{"compound": "AgIn3As2S2", "space_group": "No. 115", "method": "PBEsol", "V/N [A^3/atom]": 26}
{"compound": "HfTaNb2Ni4Si8", "space_group": "No. 107", "system": "nonmagnetic calculation", "method": "PBEsol", "V/N [A^3/atom]": 14}
{"compound": "Ru2B3", "space_group": "P63/mmc", "system": "at 15 GPa", "method": "r2SCAN+rVV10", "V/N [A^3/atom]": 9, "measured": "Ru2B3 (P63/mmc) at ambient pressure: volume = 9.36 Å³/atom (diffraction)"}
{"compound": "Ga3AlBSb5", "space_group": "No. 160", "method": "HSE06", "V/N [A^3/atom]": 27}
{"compound": "Ba6SnO8", "space_group": "No. 225", "system": "biaxial ε∥ = -1.5%, (001) plane", "method": "rigid-ion Morse (force field)", "V/N [A^3/atom]": 20}
{"compound": "gupeiite (Fe3Si)", "method": "SCAN+rVV10", "V/N [A^3/atom]": 11, "measured": "volume = 11.34 Å³/atom (diffraction)"}
{"compound": "HfZr7", "space_group": "No. 71", "system": "biaxial ε∥ = +1.2%, (100) plane", "method": "PBEsol", "V/N [A^3/atom]": 23}
{"compound": "Zr2CrAg", "space_group": "No. 123", "system": "biaxial ε∥ = +1%, (001) plane", "method": "SevenNet-l3i5 (machine-learned potential)", "V/N [A^3/atom]": 19}
{"compound": "NbV2CrN4", "space_group": "No. 65", "method": "PBEsol", "V/N [A^3/atom]": 9}
{"compound": "Rb2GeBr2I2", "space_group": "I4/mmm", "system": "+1% biaxial strain in the (001) plane", "method": "HSE06", "V/N [A^3/atom]": 41}
{"compound": "HfV3O6", "space_group": "No. 148", "method": "PET-OMat-S (machine-learned potential)", "V/N [A^3/atom]": 13}
{"compound": "V6Cu3Ag", "space_group": "No. 38", "system": "biaxial ε∥ = -2%, (100) plane", "method": "r2SCAN", "V/N [A^3/atom]": 13}
{"compound": "Mg2SbAs3", "space_group": "No. 36", "system": "under 1 GPa", "method": "PBEsol", "V/N [A^3/atom]": 27}
{"compound": "L12 CrPt3", "space_group": "No. 221", "method": "PBEsol", "V/N [A^3/atom]": 14, "measured": "volume = 14.52 Å³/atom (diffraction)"}
{"compound": "AgCu2PTe4", "space_group": "No. 42", "method": "r2SCAN", "V/N [A^3/atom]": 27}
{"compound": "Sr3Zn4Si2", "space_group": "No. 12", "method": "PET-MAD-S 1.6 (machine-learned potential)", "V/N [A^3/atom]": 24}